DFT results

formula & space group & method & remark & mean atomic volume [Å3/atom] & experimental value \\
\hline
barite-type BaCrO$_{4}$ & - & PBE+U & - & 16.0 & volume = 15.38 Å³/atom (diffraction) \\
rhombohedral Br$_{3}$CsGe & - & revTPSS & - & 36.6 & - \\
CaSiN2 & Pbca & HSE06+D3 & - & 11.7 & volume = 12.11 Å³/atom (150 K, diffraction) \\
KEuSiS4 & P21 & DFT (LDA) & - & 22.8 & volume = 24.64 Å³/atom (170 K, diffraction) \\
Ag & - & revTPSS & - & 16.6 & volume = 16.87 Å³/atom (diffraction) \\
B$_{4}$W & P6$_{3}$/mmc, hexagonal & DFT-PBEsol & - & 8.2 & - \\
orthoferrite FeO$_{3}$Tm & - & PBE+D3 & - & 10.9 & volume = 11.10 Å³/atom (diffraction) \\
211 MAX phase AlCTi$_{2}$ & - & HSE06+D3 & - & 13.1 & - \\
lawrencite (Cl$_{2}$Fe) & - & optB88-vdW & - & 20.8 & volume = 21.91 Å³/atom (diffraction) \\
baghdadite (Ca$_{3}$O$_{9}$Si$_{2}$Zr) & - & r2SCAN+rVV10 & - & 12.9 & volume = 13.05 Å³/atom (diffraction) \\
tetragonal CsAuCl3 perovskite & I4/mmm & RPBE & - & 39.3 & volume = 30.49 Å³/atom (diffraction) \\
Ce$_{7}$Ni$_{3}$ & P6$_{3}$mc, hexagonal & hybrid DFT (HSE06) & - & 27.7 & - \\
BNaO$_{2}$ & R-3c, rhombohedral & DFT-PBEsol & - & 10.9 & volume = 11.08 Å³/atom (diffraction) \\
CaMgSi & Pnma, orthorhombic & AM05 & - & 22.3 & volume = 22.68 Å³/atom (100 K, diffraction) \\
B$_{3}$CsGeO$_{7}$ & Pna2$_{1}$, orthorhombic & PBE0 & - & 14.2 & volume = 13.69 Å³/atom (293 K, diffraction) \\
CsCl-type IrLu & - & r2SCANh & - & 18.6 & volume = 18.46 Å³/atom (diffraction) \\
srebrodolskite (Ca$_{2}$Fe$_{2}$O$_{5}$) & - & vdW-DF-cx & - & 12.2 & volume = 12.38 Å³/atom (diffraction) \\
chalcopyrite As$_{2}$GeZn & - & MS2 & - & 22.1 & volume = 22.40 Å³/atom (diffraction) \\
AsCs$_{3}$Nb$_{2}$Se$_{11}$ & Cc, monoclinic & optB88-vdW & - & 31.6 & volume = 31.08 Å³/atom (diffraction) \\
EuO$_{3}$Ti & Pm-3m, cubic & DFT (r2SCAN) & - & 11.9 & volume = 11.91 Å³/atom (diffraction) \\
Cs4Ge(P2Se6)2 & Pca21 & revPBE & it relaxed far from the starting structure & 41.6 & volume = 32.01 Å³/atom (293 K, diffraction) \\
RhSn$_{2}$ & I4/mcm, tetragonal & DFT-PBEsol & - & 19.4 & volume = 19.25 Å³/atom (diffraction) \\
Be4Si2O7(OH)2 & Cmc21 & RPBE & - & 9.6 & volume = 8.94 Å³/atom (diffraction) \\
chalcopyrite GaLiTe$_{2}$ & I-42d, tetragonal & r2SCAN0 & - & 29.6 & - \\